DFT results

According to optB88-vdW, WPt4Al3 (space group P4/mmm) has a volume of 14.9 Å3/atom. At the HISS+SOC level, trigonal LaYCN2O2 (space group P3m1) (at 10 GPa) shows a volume of 14.1 Å3/atom. According to r²SCAN+SOC, rhombohedral LaPt2Al (space group R-3m) has a volume of 20.9 Å3/atom. According to MACE-MPA-0 (machine-learned potential), monoclinic ordered Sc0.25In0.25Al0.5N (space group C2/m) (+2% biaxial strain in the (001) plane) has a volume of 10.6 Å3/atom. At the SG4 level, TiRhCu (space group C2/c) shows a volume of 13.6 Å3/atom. At the PET-OMat-S (machine-learned potential) level, tetragonal MoPd6Al (space group P4/mmm) shows a volume of 15.0 Å3/atom. According to PET-OMat-S (machine-learned potential), tetragonal KAu2SbSe4 (space group I-42m) has a volume of 28.7 Å3/atom. According to r2SCAN, tetragonal TiVSi (space group P4/nmm) (-1% uniaxial strain along [100]) has a volume of 14.4 Å3/atom. At the r²SCAN+rVV10 level, CuSnGe2O6 (space group R3) shows a volume of 11.3 Å3/atom. When CO2 (Pa-3) at ambient pressure is measured, the volume is 14.82 Å³/atom (150 K, diffraction). At the HSE06+D3 level, rhombohedral CO2 (space group R-3m) (at 1.5 GPa) shows a volume of 13.4 Å3/atom. According to PET-OMat-S (machine-learned potential), rhombohedral Mg2BeHgS4 (space group R3m) has a volume of 21.8 Å3/atom. According to PET-OMat-S (machine-learned potential), cubic Co6In2CN (space group Fm-3m) has a volume of 11.3 Å3/atom. Experimentally, V3Si (Pm-3n) has a volume of 13.15 Å³/atom (diffraction). At the rev-vdW-DF2 level, A15 V3Si shows a volume of 12.9 Å3/atom. At the PET-OMAD-S (machine-learned potential) level, NaBaAgSnTe2S2 (space group C2) shows a volume of 28.5 Å3/atom. Experiment gives unstrained TiPdGe (P-62m) a volume of 15.52 Å³/atom (293 K, diffraction). According to vdW-DF-C09, half-Heusler TiPdGe (+0.75% biaxial strain in the (110) plane) has a volume of 17.3 Å3/atom. At the SevenNet-0 (machine-learned potential) level, Zn3In2Te2 (space group R-3m) (remark: doubtful: it relaxed to a cell whose proportions differ from the given one's by over 8%) shows a volume of 26.2 Å3/atom. According to r2SCAN, monoclinic Mg2C3 (space group C2/m) (+1.2% uniaxial strain along [001]) has a volume of 10.9 Å3/atom. Experiment gives CdSe (P63mc) a volume of 28.05 Å³/atom (diffraction). According to Stillinger-Weber (force field), wurtzite CdSe (space group P63mc) has a volume of 27.7 Å3/atom. According to PBEsol, tetragonal Ta5NbN6 (space group I4/mmm) has a volume of 12.5 Å3/atom. At the r²SCAN+SOC level, orthorhombic LaYPdCu (space group Amm2) shows a volume of 23.7 Å3/atom. According to PET-OMAD-S (machine-learned potential), trigonal InGa5Sb6 (space group P31m) has a volume of 29.5 Å3/atom. According to LDA, Ru2O2IBr3 (space group P1) has a volume of 19.9 Å3/atom. According to PBEsol, orthorhombic Mg2Cu3In (space group Cmmm) has a volume of 15.3 Å3/atom. According to PBEsol, rhombohedral CsLaSSe (space group R3m) has a volume of 33.2 Å3/atom.